First-principles data

DFT (PBEsol) gives InAl2GaO6 [Cm] a mean electronic relative permittivity of 3.772 and a long-wavelength refractive index (mean over directions) of 1.942.

DFT (PBEsol) predicts that Mg$_5$Sb$_4$Sr [#164] (remark: doubtful) has a mean electronic relative permittivity of 12.05, a mean lattice thermal conductivity at 300 K of 1.715 W/(m K), a lattice thermal conductivity across the c axis at 300 K of 1.642 W/(m K), a lattice thermal conductivity along the c axis at 300 K of 1.862 W/(m K), a mean lattice thermal conductivity at 300 K with a single isotope of each element of 1.727 W/(m K) and a long-wavelength refractive index (mean over directions) of 3.471.

DFT (PBEsol) predicts that BeCd$_2$Se$_3$ [#156] (remark: doubtful) has a mean electronic relative permittivity of 7.349 and a long-wavelength refractive index (mean over directions) of 2.711.

DFT (PBEsol) gives Ca$_3$O$_6$W [#12] (+3% uniaxial strain along [100], other dimensions held) a mean electronic relative permittivity of 4.381 and a long-wavelength refractive index (mean over directions) of 2.093.

SOGGA11 predicts that In$_2$MgO$_6$Sn [#164] (remark: doubtful) has a mean electronic relative permittivity of 5.041 and a long-wavelength refractive index (mean over directions) of 2.245.

r2SCAN+D3(BJ)-ATM gives Cu$_2$S$_4$SiZn [#31] a mean electronic relative permittivity of 6.695 and a long-wavelength refractive index (mean over directions) of 2.587.

GAM gives I$_4$InLi$_2$Tl [#10] a mean electronic relative permittivity of 5.050 and a long-wavelength refractive index (mean over directions) of 2.247.

DFT (PBEsol) gives CdCs$_2$K$_2$P$_2$ [#166] (remark: doubtful) a mean electronic relative permittivity of 5.200, a mean lattice thermal conductivity at 300 K of 0.771 W/(m K), a lattice thermal conductivity across the c axis at 300 K of 0.804 W/(m K), a lattice thermal conductivity along the c axis at 300 K of 0.706 W/(m K), a mean lattice thermal conductivity at 300 K with a single isotope of each element of 0.773 W/(m K) and a long-wavelength refractive index (mean over directions) of 2.280.

BLYP predicts that Ba2LuAsO6 [Fm-3m] has a mean electronic relative permittivity of 4.535, a long-wavelength refractive index (mean over directions) of 2.130 and a birefringence (extraordinary less ordinary index) of 0.000.

DFT (r2SCAN) gives BaGa2Se4 [Cccm] a mean electronic relative permittivity of 5.364 and a long-wavelength refractive index (mean over directions) of 2.316.

DFT (PBEsol) gives Bi$_2$In$_2$O$_3$S$_3$ [#1] a mean electronic relative permittivity of 8.592 and a long-wavelength refractive index (mean over directions) of 2.931.

DFT (r2SCAN) gives Li2Ag2SeS [Pm] (remark: doubtful) a mean electronic relative permittivity of 5.878 and a long-wavelength refractive index (mean over directions) of 2.425.

DFT (PBEsol) gives As$_4$CaH$_4$Mg$_3$ [#3] (remark: doubtful) a mean electronic relative permittivity of 8.201 and a long-wavelength refractive index (mean over directions) of 2.864.

DFT (r2SCAN) gives Ag$_3$AuLi$_4$S$_4$ [#12] a mean electronic relative permittivity of 5.394 and a long-wavelength refractive index (mean over directions) of 2.322.

AK13 gives AsNa$_2$S$_4$Sc [#10] (on the lattice of Na2ScSbS4) a mean electronic relative permittivity of 6.377 and a long-wavelength refractive index (mean over directions) of 2.525.

PBEsol+D4 predicts that Ga$_3$Hg$_3$I$_3$Se$_2$Te [#157] (remark: doubtful) has a mean electronic relative permittivity of 9.027 and a long-wavelength refractive index (mean over directions) of 3.005.

DFT (r2SCAN) gives Br$_2$Cl$_2$Li$_2$Zn [#35] a mean electronic relative permittivity of 2.764 and a long-wavelength refractive index (mean over directions) of 1.662.

r2SCAN+D3(BJ) predicts that NaZrPO5 [C2/c] has a mean electronic relative permittivity of 3.165 and a long-wavelength refractive index (mean over directions) of 1.779.

Measurements on unstrained SnS2 (CdI2 type, P-3m1) find a refractive index of 2.72 (single crystal, at 2100 nm, in the basal plane, 300 K, reflectivity). Measurements on unstrained SnS2 (P-3m1) find an electronic permittivity of 7.6 (in the basal plane, infrared reflectivity). DFT (PBEsol) predicts that SnS2 [Fd-3m] (+5.4% shear strain between [001] and [110]) (remark: doubtful) has a mean electronic relative permittivity of 7.382 and a long-wavelength refractive index (mean over directions) of 2.717.

DFT (PBEsol) gives F$_6$TlV [#166] a mean electronic relative permittivity of 3.124 and a long-wavelength refractive index (mean over directions) of 1.767.

Measurements on CSi (F-43m) find an electronic permittivity of 6.52 (3C) and a refractive index of 2.65 (cubic, at 589 nm). Measurements on CSi (phase not stated) find a size of the birefringence of 0.043 (single crystal, at 589 nm). r2SCAN+D4 gives 3C-CSi a mean electronic relative permittivity of 6.504, a long-wavelength refractive index (mean over directions) of 2.550 and a birefringence (extraordinary less ordinary index) of 0.000.

DFT (PBEsol) gives KRhSe$_2$ [#166] (remark: doubtful) a mean electronic relative permittivity of 12.65 and a long-wavelength refractive index (mean over directions) of 3.557.

r2SCAN+D4 gives Ba$_2$Lu$_2$O$_5$ [#123] (-1.5% biaxial strain in the (001) plane) a mean electronic relative permittivity of 4.039, a long-wavelength refractive index (mean over directions) of 2.010 and a birefringence (extraordinary less ordinary index) of 0.029.

EV93 gives S$_2$SnZn [#160] a mean electronic relative permittivity of 6.549 and a long-wavelength refractive index (mean over directions) of 2.559.

When AlCuO2 (R-3m) is measured, the electronic permittivity is 5.1 (single crystal, in the basal plane, fit to refractive-index dispersion from interference fringes). DFT-LDA predicts that 3R-AlCuO$_2$ has a mean electronic relative permittivity of 5.710, a long-wavelength refractive index (mean over directions) of 2.390 and a birefringence (extraordinary less ordinary index) of -0.352.

DFT (PBEsol) gives Cd$_4$PbTe$_5$ [#44] a mean electronic relative permittivity of 8.930 and a long-wavelength refractive index (mean over directions) of 2.988.

DFT (PBEsol) predicts that Ag$_2$InLaO$_4$ [#164] (remark: doubtful) has a mean electronic relative permittivity of 5.507 and a long-wavelength refractive index (mean over directions) of 2.347.

DFT (PBEsol) gives Be$_4$CsP$_3$ [#123] (remark: doubtful) a mean electronic relative permittivity of 8.534 and a long-wavelength refractive index (mean over directions) of 2.921.

DFT (PBEsol) gives AgBiCl$_6$CuK [#146] a mean electronic relative permittivity of 3.599, a long-wavelength refractive index (mean over directions) of 1.897 and a birefringence (extraordinary less ordinary index) of -0.317.

DFT (r2SCAN) gives K5AuIBr3 [Cm] a mean electronic relative permittivity of 2.752 and a long-wavelength refractive index (mean over directions) of 1.659.

r2SCAN+D3(BJ) gives CsRbNa2Cd2O4 [Cm] a mean electronic relative permittivity of 3.639 and a long-wavelength refractive index (mean over directions) of 1.908.

DFT (PBEsol) predicts that ordered Na$_2$AgBr$_{1.5}$Cl$_{1.5}$ [#38] has a mean electronic relative permittivity of 3.680 and a long-wavelength refractive index (mean over directions) of 1.918.